Calculated properties

[LDA] InAl3P2As2 (space group Pm), +2.4% biaxial strain in the (001) plane: computed minimum direct band gap = 0.968 eV
[PBE+U] BaGd2B18 (space group P4/mmm): volume per atom = 10.3 Å^3/atom
[PBE] AgAl5Se8 (space group F-43m): cell length a = 10.79 Å, theoretical density = 4.618 g cm⁻³, average nearest-neighbor distance = 2.507 Å, min. Se–1NN distance = 2.503 Å, longest Se bond length in the first coordination shell = 2.690 Å
[PBEsol] MoSeTe, sheet, -2.4% biaxial strain in its plane (remark: doubtful): electron affinity = 4.17 eV
[PBE] CaCu5-type NdPt5, -1% uniaxial strain along [0001]: density of electronic states g(E) within roughly 0.2 eV on either side of the Fermi level = 1.722 states/eV per atom, degree of spin polarisation around EF = 58.12 %, maximum local spin moment = 3.038 μB, energy relative to the unstrained structure = 1.713 meV atom⁻¹, stress along the uniaxial loading direction (positive for tension) = -2.754 GPa
[MACE-MPA-0 (machine-learned potential)] Ta6WSi7 (space group C2/m): volume per atom = 15.7 Å^3/atom
[PBE] Cu2InAlO4 (space group Imm2), +1% biaxial strain in the (100) plane: electron effective mass m* = 0.51 mₑ
[MACE-MPA-0 (machine-learned potential)] WTaC2 (space group P4/mmm): E_f = -0.20 eV/atom
[PBE] Nb3Cr2N5 (space group C2/m), +3.6% biaxial strain in the (100) plane: cell length a = 9.740 Å, lattice parameter b = 4.466 Å, c-axis length = 7.062 Å, theoretical density = 7.128 g cm⁻³, average nearest-neighbor distance = 2.099 Å, min. N–1NN distance = 2.044 Å
[PET-OMAD-S (machine-learned potential)] tetragonal strontium titanium oxide (space group I4/mcm): volume per atom = 11.7 Å^3/atom [observed: volume 11.84 Å³/atom (diffraction)]
[r2SCAN] In5Al3N8 (space group C2/m), C2/m order with 58% unlike pairs: volume per atom = 11.7 Å^3/atom
[r2SCAN] ordered ZrSe0.5Te1.5 (space group P3m1) (remark: doubtful: it includes the strain energy of another functional's geometry): E_f = -1.06 eV/atom
[PBE] ordered AlSb0.25As0.75 (space group P-43m), +3% uniaxial strain along [001], other dimensions held: electron effective mass m* = 0.10 mₑ
[PBEsol] ordered Sc0.5In0.5N (space group Pm), -3% uniaxial strain along [100]: energy relative to the unstrained structure = 11.14 meV atom⁻¹, stress along the uniaxial loading direction (positive for tension) = -9.911 GPa
[PBE+U] Cs2FeNiF6 (space group R3m): magnetic moment per atom = 0.20 μB/atom
[PBE] VTiSSe3 (space group Pm) (remark: doubtful: it includes the strain energy of another functional's geometry): E_f = -1.00 eV/atom
[LDA] Li2Ga (space group P63/mmc): density of electronic states g(E) within roughly 0.2 eV on either side of the Fermi level = 0.347 states/eV per atom
[PET-MAD-S 1.6 (machine-learned potential)] Rb2Cs2PBr (space group R-3m) (remark: without LO-TO splitting): highest Γ-point phonon frequency = 178 cm⁻¹
[HSE06@PBE] Si2GeO6 (space group C222), +0.8% biaxial strain in the (001) plane: computed minimum direct band gap = 6.621 eV
[PBE+rVV10L] SrZn2Sb2 (space group P-3m1): volume per atom = 27.4 Å^3/atom [observed: volume 27.06 Å³/atom (diffraction)]
[PBE] MgLa4HgSe8 (space group I-4): theoretical density = 6.278 g cm⁻³, average nearest-neighbor distance = 2.857 Å, cell length a = 8.911 Å, c-axis length = 9.410 Å, mean bond length between the Mg site and its 8 nearest neighbours = 3.086 Å
[PBE] Ga2BAs3 (space group Imm2), -3% biaxial strain in the (010) plane: cell length a = 3.706 Å, lattice parameter b = 11.71 Å, c-axis length = 5.347 Å, theoretical density = 5.369 g cm⁻³, average nearest-neighbor distance = 2.207 Å, min. As–1NN distance = 2.085 Å
[PBE] BaCd2Sb2 (space group P-3m1), on the lattice of BaCd2As2: elastic constant C33 = 93.55 GPa, elastic constant C44 = 5.27 GPa, polycrystalline Poisson's ratio ν (Hill average) = 0.413
[HSE06] SnSi2Ge3 (space group I-4m2), +2% biaxial strain in the (001) plane: computed minimum direct band gap = 0.603 eV